| formula | symmetry | method | K_0 [GPa] | lab value |
|---|---|---|---|---|
| RuSb2S | #14 | r2SCAN | 83 | - |
| TaWMo2 | Fm-3m | r2SCAN | 271 | - |
| CdAu2SnS4 | #13 | r2SCAN | 61 | - |
| TiV9W2Si4 | #115 | r2SCAN | 212 | - |
| CuBS2 | #29 | r2SCAN | 122 | - |
| Cd3SeS2 | I4/mmm | r2SCAN+rVV10 | 81 | - |
| fergusonite gadolinium niobate | - | r2SCAN | 144 | bulk modulus = 164 GPa (powder, high-pressure X-ray diffraction) |
| calcium ferrite-type CaAl2O4 | #62 | r2SCAN | 205 | - |
| Na3Bi4O4Cl7 | #139 | r2SCAN+rVV10 | 47 | - |
| α-arsenic(III) telluride | #12 | r2SCAN+rVV10 | 26 | bulk modulus = 24 GPa (powder, high-pressure X-ray diffraction) |
| Y2ScAlO | P4/mmm | r2SCAN | 94 | - |
| FeSbO4 | Pbcn | r2SCAN+U | 177 | - |
| Cu3Pa7O19 | #176 | r2SCAN+U | 140 | - |
| V2W2FeB4 | #12 | r2SCAN | 305 | - |
| VWRu4CuGe | #123 | r2SCAN | 275 | - |
| Ga3AsP2 | #186 | r2SCAN | 82 | - |
| Lu2Sc2SiBiTe2 | #12 | r2SCAN | 65 | - |
| Sr2PaP3 | C2/m | r2SCAN+rVV10 | 67 | - |
| Y3AlB | #221 | PBEsol | 64 | - |
| Pb3Se2S | #194 | r2SCAN+rVV10 | 56 | - |
| ZnGa12As2Te13 | #8 | r2SCAN+rVV10 | 33 | - |
| Fe2SiS4 (iron silicon sulfide) | #111 | r2SCAN | 51 | - |
| MgFeF4 | #65 | r2SCAN+U | 109 | - |
| ordered W0.5Mo1.5N3 | #193 | r2SCAN | 272 | - |
| CeCmO4 | #11 | r2SCAN | 134 | - |
| Na2CaSi4 | R-3m | r2SCAN+rVV10 | 31 | - |
| KW2SbO8 | P-1 | r2SCAN | 25 | - |
| MgCuBe4 | F-43m | PBEsol | 111 | - |
| Mg2OsH6 | #225 | r2SCAN | 84 | - |
| DyMg2Rh3 | #164 | PBEsol | 126 | - |
| YCu4Zn | #187 | r2SCAN | 116 | - |
| Na2TaN2 | P-3m1 | PBEsol | 73 | - |